Compound, Symmetry, System, Functional, Remark, Result, expt.
ordered Sn0.75Ge0.25Se, "Pm, #6", +0.5% biaxial strain in the (001) plane, r²SCAN+rVV10, -, a 4.598 Å; unit-cell edge length b 4.063 Å; c lattice constant 11.35 Å; crystallographic density D_x 5.830 g/cm^3; mean nearest-neighbour distance 2.684 Å; shortest Sn–neighbor distance in the first coordination shell 2.733 Å, -
ordered GaTe0.5Se0.5, "Fmmm, #69", +1% biaxial strain in the (001) plane, DFT (PBE), -, a 6.629 Å; unit-cell edge length b 11.44 Å; c lattice constant 11.37 Å; crystallographic density D_x 5.328 g/cm^3; mean nearest-neighbour distance 2.736 Å; shortest Ga–neighbor distance in the first coordination shell 2.478 Å, -
Ge2SiN4, "Cc, #9", -1.5% biaxial strain in the (001) plane, DFT (PBEsol), -, a 6.654 Å; unit-cell edge length b 9.345 Å; c lattice constant 5.819 Å; crystallographic density D_x 5.127 g/cm^3; mean nearest-neighbour distance 1.779 Å; shortest Si–neighbor distance in the first coordination shell 1.735 Å, -
Ca2ScNbO6, P4/mmm, -, r2SCAN meta-GGA, -, a 4.004 Å; c lattice constant 8.059 Å; crystallographic density D_x 4.037 g/cm^3; mean nearest-neighbour distance 2.107 Å, -
Co2NiSi6, "I4/mmm, #139", +1% uniaxial strain along [110], DFT (PBE), -, a 3.811 Å; c lattice constant 16.08 Å; crystallographic density D_x 4.909 g/cm^3; mean nearest-neighbour distance 2.316 Å; shortest Si–neighbor distance in the first coordination shell 2.304 Å; maximum distance from Si to its first-shell neighbors 2.347 Å, -
ordered Sn0.75Si0.25O2, "R-3, #148", +2.4% biaxial strain in the (0001) plane, DFT (PBEsol), -, a 7.073 Å; c lattice constant 8.711 Å; crystallographic density D_x 6.760 g/cm^3; mean nearest-neighbour distance 1.938 Å; shortest Sn–neighbor distance in the first coordination shell 2.051 Å; maximum distance from Sn to its first-shell neighbors 2.199 Å, -
YRe2SiC, "Cmcm, #63", -, DFT (PBE), -, a 3.946 Å; unit-cell edge length b 10.90 Å; c lattice constant 7.280 Å; crystallographic density D_x 10.64 g/cm^3; mean nearest-neighbour distance 2.206 Å; shortest Re–neighbor distance in the first coordination shell 1.943 Å, -
SmFe4Al8, "I4/mmm, #139", -, DFT (PBE), -, a 8.747 Å; c lattice constant 5.031 Å, -
InB2N3, "Cm, #8", -, DFT (PBE), -, a 4.808 Å; unit-cell edge length b 8.255 Å; c lattice constant 3.577 Å; crystallographic density D_x 4.470 g/cm^3; mean nearest-neighbour distance 1.570 Å; lattice angle β of the conventional cell 110.9 °, -
Sr3AlNbO7, "I4mm, #107", -, DFT (PBEsol), -, a 3.895 Å; c lattice constant 20.57 Å; crystallographic density D_x 5.266 g/cm^3; mean nearest-neighbour distance 2.072 Å; shortest Nb–neighbor distance in the first coordination shell 1.898 Å; maximum distance from Nb to its first-shell neighbors 2.036 Å, -
ordered Hf0.25Zr0.75O2, "I-42m, #121", -, DFT (PBE), -, a 5.115 Å; c lattice constant 10.54 Å; crystallographic density D_x 6.987 g/cm^3; mean nearest-neighbour distance 2.076 Å, -
KCrVO4, "Pmmn, #59", -, PBE+U, -, a 6.048 Å; unit-cell edge length b 12.83 Å; c lattice constant 5.123 Å, -
ordered Hf0.5Zr0.5O2, "Pc, #7", -, r2SCAN meta-GGA, -, a 5.125 Å; unit-cell edge length b 5.194 Å; c lattice constant 5.299 Å; crystallographic density D_x 7.964 g/cm^3; mean nearest-neighbour distance 2.076 Å; lattice angle β of the conventional cell 99.41 °, -
Cr5NiTe6, "P-3m1, #164", -, DFT (PBE), -, a 4.072 Å; c lattice constant 18.37 Å; crystallographic density D_x 6.826 g/cm^3; mean nearest-neighbour distance 2.793 Å, -
CoGa3, "P42/mnm, #136", -1.5% uniaxial strain along [001], DFT (PBEsol), -, a 6.193 Å; c lattice constant 6.257 Å; crystallographic density D_x 7.421 g/cm^3; mean nearest-neighbour distance 2.339 Å; shortest Ga–neighbor distance in the first coordination shell 2.336 Å; maximum distance from Ga to its first-shell neighbors 2.840 Å, "unstrained CoGa3 (CoGa3 type, tP16, P42/mnm): a = 6.26, c = 6.48 Å"
Ru3Cu2NiAl6, "Cmmm, #65", -1.2% uniaxial strain along [010], r2SCAN meta-GGA, -, a 4.287 Å; unit-cell edge length b 12.68 Å; c lattice constant 5.678 Å; crystallographic density D_x 7.004 g/cm^3; mean nearest-neighbour distance 2.526 Å; shortest Ru–neighbor distance in the first coordination shell 2.505 Å, -
wurtzite zinc(II) selenide, "P63mc, #186", -0.75% biaxial strain in the (0001) plane, DFT (PBEsol), -, a 3.950 Å; c lattice constant 6.571 Å; crystallographic density D_x 5.401 g/cm^3; mean nearest-neighbour distance 2.431 Å; shortest Zn–neighbor distance in the first coordination shell 2.431 Å; maximum distance from Zn to its first-shell neighbors 2.443 Å, "unstrained ZnSe (wurtzite, P63mc): a = 4.01, c = 6.54 Å, density 5.26 g/cm³ (300 K)"
Hf4ZrC2N3, "Imm2, #44", -, DFT (PBE), -, a 3.265 Å; unit-cell edge length b 4.589 Å; c lattice constant 16.30 Å; crystallographic density D_x 11.85 g/cm^3; mean nearest-neighbour distance 2.271 Å; shortest Zr–neighbor distance in the first coordination shell 2.295 Å, -
ordered Ta0.5Nb0.5C, "P-6, #174", +1.5% biaxial strain in the (0001) plane, DFT-LDA, -, a 5.308 Å; c lattice constant 5.887 Å; crystallographic density D_x 10.33 g/cm^3; mean nearest-neighbour distance 2.146 Å; shortest Nb–neighbor distance in the first coordination shell 2.179 Å; maximum distance from Nb to its first-shell neighbors 2.202 Å, -
SnGe2Si3N8, "Pm, #6", +2% uniaxial strain along [010], DFT (PBE), -, a 7.831 Å; unit-cell edge length b 3.129 Å; c lattice constant 7.977 Å; crystallographic density D_x 4.432 g/cm^3; mean nearest-neighbour distance 1.797 Å; shortest Sn–neighbor distance in the first coordination shell 1.981 Å, -
HfVNb2N4, "P2/m, #10", +0.8% biaxial strain in the (100) plane, DFT-LDA, -, a 5.220 Å; unit-cell edge length b 3.083 Å; c lattice constant 5.368 Å; crystallographic density D_x 9.632 g/cm^3; mean nearest-neighbour distance 2.140 Å; shortest Hf–neighbor distance in the first coordination shell 2.162 Å, -
Ni3ISn2N, "R3m, #160", -, DFT (PBEsol), -, a 5.783 Å; c lattice constant 12.35 Å; crystallographic density D_x 7.723 g/cm^3; mean nearest-neighbour distance 2.097 Å, -
Ba2TiNbO6, "P4/mmm, #123", at 5 GPa, DFT (PBEsol), -, a 3.993 Å; c lattice constant 7.969 Å; crystallographic density D_x 6.684 g/cm^3; mean nearest-neighbour distance 2.146 Å; shortest Ti–neighbor distance in the first coordination shell 1.982 Å; maximum distance from Ti to its first-shell neighbors 1.996 Å, -
CdMn2SiO6, "P-3m1, #164", -, DFT (PBEsol), not the ground state, a 3.443 Å; c lattice constant 10.57 Å; crystallographic density D_x 5.297 g/cm^3; mean nearest-neighbour distance 1.884 Å, -
BiSbSeTe2, "R3m, #160", -, PBE+D3(BJ), -, a 4.244 Å; c lattice constant 29.51 Å; crystallographic density D_x 7.197 g/cm^3; mean nearest-neighbour distance 3.018 Å; shortest Sb–neighbor distance in the first coordination shell 2.994 Å; maximum distance from Sb to its first-shell neighbors 3.010 Å, -
matlockite-type SrFBr, "P4/nmm, #129", -2% uniaxial strain along [110], DFT (PBE), -, a 4.201 Å; c lattice constant 7.730 Å; crystallographic density D_x 4.541 g/cm^3; mean nearest-neighbour distance 2.757 Å; shortest F–neighbor distance in the first coordination shell 2.528 Å; maximum distance from F to its first-shell neighbors 2.528 Å, "unstrained SrFBr (P4/nmm): a = 4.217, c = 7.337 Å"
L12 MnPt3, "Pm-3m, #221", -, DFT (PBEsol), -, a 3.872 Å; crystallographic density D_x 18.32 g/cm^3; mean nearest-neighbour distance 2.738 Å; shortest Mn–neighbor distance in the first coordination shell 2.738 Å; maximum distance from Mn to its first-shell neighbors 2.738 Å, a = 3.9 Å (cP4)
CSi7, R3, +0.8% biaxial strain in the (0001) plane, DFT (PBEsol), -, a 8.821 Å; c lattice constant 5.605 Å; crystallographic density D_x 2.751 g/cm^3; mean nearest-neighbour distance 2.087 Å; shortest C–neighbor distance in the first coordination shell 1.906 Å; maximum distance from C to its first-shell neighbors 1.991 Å, -
Li14Co2O9, P-3, -, PBE+U, -, a 5.779 Å; c lattice constant 8.025 Å, -
Hf2MoN3, P-3m1, -1.2% biaxial strain in the (0001) plane, r2SCAN meta-GGA, -, a 3.160 Å; c lattice constant 7.622 Å; crystallographic density D_x 12.47 g/cm^3; mean nearest-neighbour distance 2.203 Å; shortest N–neighbor distance in the first coordination shell 2.183 Å; maximum distance from N to its first-shell neighbors 2.263 Å, -
LaGdW2N6, "Amm2, #38", -, PBE+U, -, a 3.873 Å; unit-cell edge length b 7.795 Å; c lattice constant 8.822 Å, -
GeSi2N4, "P21/m, #11", -1% biaxial strain in the (001) plane, DFT (PBEsol), -, a 7.688 Å; unit-cell edge length b 2.946 Å; c lattice constant 7.833 Å; crystallographic density D_x 3.965 g/cm^3; mean nearest-neighbour distance 1.749 Å; shortest Si–neighbor distance in the first coordination shell 1.731 Å, -